Simulation summary

RbPbRhF6 [F-43m], on the lattice of RbBaRhF6
functional: GW (G₀W₀@r2SCAN)
calculated band gap: 3.85 eV

LiGe2P3 [Cc, #9]
functional: DFT-PBEsol
formation energy: -0.16 eV/atom

CBr3F [Pnma, #62]
functional: DFT (LDA)
hole mass (harmonic mean over directions): 2.117 m_e

PtMo3B4 [Pmmm, #47], +1% [100] uniaxial strain
functional: DFT-r2SCAN
lattice constant a: 3.099 Å
lattice constant b: 3.187 Å
lattice constant c: 8.463 Å
density: 10.45 g/cm³
mean distance to the nearest neighbour: 2.070 Å
shortest distance from Pt to its first shell of neighbours: 2.354 Å

Fe3MgO4 [Pm-3m, #221], magnetic moments in a 120° arrangement
functional: WC
magnetic moment: 0.00 μB/atom

Ir3Sc4 [R-3m, #166], +1% [11-20] uniaxial strain
functional: r2SCAN+D3(BJ)-ATM
density of states within about 0.2 eV of the Fermi level: 0.585 states/eV per atom

GaCu2AuS4 [I-42m, #121]
functional: optB88-vdW
calculated band gap: 0.00 eV

NiZn2Cu3Na3O6 [P31m, #157]
functional: DFT-HSE06
magnetic moment: 0.13 μB/atom

CdMo2C [R3m, #160]
functional: DFT-PBEsol
volume: 14.1 Å³/atom

SnZnCu2S4 [I-42m, #121], +2.25% [110] uniaxial strain
functional: DFT-r2SCAN
volume: 20.0 Å³/atom
measured: unstrained SnZnCu2S4 (I-4): volume 20.02 Å³/atom (293 K, diffraction)

Ga2NiCo [Pm, #6]
functional: PET-OMat-S (machine-learned potential)
formation energy: -0.17 eV/atom

HfZr2Ni4Ge2Si2 [Immm]
functional: DFT (LDA)
density of states within about 0.4 eV of the Fermi level: 0.410 states/eV per atom

Cs2LiCrH6 [P-3m1], spins alternating (10-10) planes
functional: SOGGA
largest spin moment on one atom: 2.857 μB
energy relative to the ferromagnetic start: -0.34 meV per Cr atom

PdMoTiHf [P4mm, #99]
functional: DFT-PBEsol
volume: 16.4 Å³/atom

Ba2Au4CuGe3 [P-4m2]
functional: PET-MAD-S 1.6 (machine-learned potential)
remark: without LO-TO splitting
highest zone-center phonon: 172 cm-1

GaAlPt10As2 [I4/mmm, #139]
functional: SevenNet-l3i5 (machine-learned potential)
lowest optical phonon at the zone centre (negative if imaginary): 35.79 cm⁻¹

HfRhP [Pnma], +3% biaxial strain in the (001) plane, other dimensions held
functional: DFT-r2SCAN
remark: doubtful
density of states within about 0.4 eV of the Fermi level: 0.210 states/eV per atom

In3AlY4O12 [P-1, #2]
functional: DFT-r2SCAN
formation energy: -3.05 eV/atom

Co2NbTiSi4 [P-4m2, #115]
functional: SevenNet-0 (machine-learned potential)
bulk modulus: 183 GPa

Sc3Rh2Pt [P4/mmm], -1% biaxial strain in the (001) plane
functional: LDA (VWN)
remark: doubtful: the k-mesh, or the interpolation on it, may be too coarse
density of states within about 0.2 eV of the Fermi level: 0.443 states/eV per atom

C18H18Cl2N2O2 [P-1, #2], -1% (010) biaxial strain
functional: r2SCAN+D3(BJ)
volume: 9.6 Å³/atom
measured: unstrained C18H18Cl2N2O2 (P-1): volume 10.47 Å³/atom (295 K, diffraction)

MgAgSr2 [P21/m, #11]
functional: WC
volume: 33.3 Å³/atom

FePdSe4 [R-3]
functional: DFT-PBEsol
calculated band gap: 0.00 eV

Ta2Ca2O7 [P21, #4]
functional: DFT-PBEsol
volume: 12.7 Å³/atom
measured: Ta2Ca2O7 (Fd-3m): volume 12.67 Å³/atom (diffraction)